formula & space group & case & theory & remark & result & observed \\
\hline
Li2SiS3 & Cc & - & r2SCAN+D3(BJ) & - & electron effective mass 0.47 m₀ & - \\
ordered Cd0.375Zn0.625S & P3m1 & - & DFT (PBEsol) & - & bulk elastic modulus 70 GPa & - \\
TiSn2Se6 & C2/m & - & HSE06+D3(BJ) & - & theoretical band-gap energy 0.46 eV & - \\
NbSe2 & P42/mnm & pressurized to 2.5 GPa & SevenNet-0 (machine-learned potential) & - & frequency of the lowest Γ-point optical mode (negative values denote imaginary frequencies) 35.16 cm^-1 & - \\
HfPt2Ge3 & Pm & - & PET-OMat-S (machine-learned potential) & doubtful: it relaxed to a cell whose proportions differ from the given one's by over 8% & bulk elastic modulus 101 GPa & - \\
MgBeZnSe3 & P3m1 & - & DFT (PBEsol) & without LO-TO splitting & maximum zone-center phonon frequency (no LO-TO splitting) 516 cm^-1 & - \\
ordered PbSnSeTe0.5S0.5 & Cm & - & DFT (PBEsol) & - & GH 29.73 GPa; Young's modulus (Voigt–Reuss–Hill average) 75.06 GPa; maximum phonon frequency at Γ (simulation cell) 169.4 cm^-1; excess enthalpy over a mechanical mixture of C2/m PbSnSeTe and C2/m PbSnSeS 5.671 meV atom⁻¹; Poisson's ratio from the Hill-averaged bulk and shear moduli 0.263; polycrystalline longitudinal sound velocity 3.569 km s⁻¹ & - \\
YPt2Zn & P4/mmm & - & DFT (PBEsol) & - & frequency of the lowest Γ-point optical mode (negative values denote imaginary frequencies) 53.21 cm^-1; ab-plane electron-phonon resistivity at room temperature 26.76 μΩ-cm; phonon resistivity ρph parallel to c at room temperature 14.51 μΩ-cm; electron-phonon coupling constant λ 0.602; electron mean free path λ (300 K) 6.380 nm & - \\
ordered MgGe2Te0.5SSe1.5 & Cm & - & GW (G0W0@r2SCAN) & - & theoretical band-gap energy 0.72 eV & - \\
BaAl2AgSi & I4mm & - & WC & - & heat of formation -0.39 eV per atom & - \\
NaAgPbCdCl6 & R3 & - & DFT (r2SCAN) & - & heat of formation -1.36 eV per atom & - \\
PtCu3 & Cmmm & lattice parameters set to PtPd3 values & r2SCAN+D3(BJ)-ATM+SOC & - & near-Fermi-level density of states (DOS, window half-width ≈ 0.2 eV) 0.430 states/eV per atom; average Fermi velocity 5.697 10⁵ m/s & - \\
Ti6AlSi & P-6m2 & - & DFT (PBEsol) & without LO-TO splitting & maximum zone-center phonon frequency (no LO-TO splitting) 332 cm^-1 & - \\
ordered Cd0.625Hg0.125Zn0.25S & P3m1 & - & DFT (r2SCAN) & - & directional harmonic mean hole mass ⟨1/mh*⟩⁻¹ 0.454 m₀ & - \\
LaAuS2 & Pnnm & - & Hartree-Fock & - & theoretical band-gap energy 8.12 eV & - \\
3R-MoTe2 & - & - & DFT-LDA & - & theoretical minimum vertical band gap 1.195 eV & MoTe2 (P63/mmc): smallest direct gap 1.06 eV (roughly, as the A exciton's energy, at an unstated temperature, by spectroscopic ellipsometry, on exfoliated multilayer flakes) \\
Cd4Zn2Se3STe2 & C2 & - & hybrid DFT (HSE06) & - & theoretical minimum vertical band gap 1.383 eV & - \\
CoPtCu10 & C2/m & pressurized to 3 GPa & hybrid DFT (HSE06) & - & near-Fermi-level density of states (DOS, window half-width ≈ 0.4 eV) 0.229 states/eV per atom; spin polarization ratio near the Fermi energy -4.60 %; maximum spin magnetic moment on a single atom 2.004 μB & - \\
CsCaP & P4/nmm & (001) biaxial strain, ε∥ = +1%, ε⊥ = 0 & BEEF-vdW & - & ΔE vs. the undeformed cell 1.051 meV atom⁻¹; mean in-plane normal stress in the tension-positive convention 0.509 GPa & - \\
ZrMoN & P4/nmm & pressurized to 4 GPa & hybrid DFT (HSE06) & - & near-Fermi-level density of states (DOS, window half-width ≈ 0.2 eV) 0.308 states/eV per atom & - \\
ordered In0.5Al0.5P0.5Sb0.5 & R3m & lattice parameters set to GaAlPSb values & PBEsol+D3+SOC & - & near-Fermi-level density of states (DOS, window half-width ≈ 0.2 eV) 0.114 states/eV per atom & - \\
BiSb3Te4I4 & P3m1 & - & r2SCAN+D3(BJ) & - & mean atomic volume 37.0 Å³ per atom & - \\
AuPt & P-6m2 & - & PET-OMAD-S (machine-learned potential) & - & frequency of the lowest Γ-point optical mode (negative values denote imaginary frequencies) 118.4 cm^-1 & - \\
ordered Cs0.5K1.5ZnSe2 & Cm & - & hybrid DFT (HSE06) & doubtful: it includes the strain energy of another functional's geometry & heat of formation -1.16 eV per atom & - \\